First-principles data

## InCuTe2 (P-42_1m), on the lattice of ScCuTe2
HSE06 results
calculated band gap E_g: 0.00 eV
measured: unstrained InCuTe2 (I-42d): band gap 0.95 eV

## KNa2AuSe2 (Pnnm)
HSE06 results
calculated band gap E_g: 3.19 eV

## TiAg2In (P2/m)
HSE06 results
calculated band gap E_g: 0.00 eV

## Y2Co2In (Immm), on the lattice of Y2Ir2In
PBEsol+DMFT results
calculated band gap E_g: 0.00 eV